Simulation summary

| Compound | Space group | Case | Method | Atomic volume [Å3/atom] | lab value |
|---|---|---|---|---|---|
| ferruccite (sodium fluoborate) | Cmcm | at 4.5 GPa | r²SCAN | 10.4 | NaBF4 (Cmcm) at ambient pressure: volume = 12.11 Å³/atom (diffraction) |
| rhombohedral As1 Ca1 La1 S1 | R3m | - | HISS | 26.9 | - |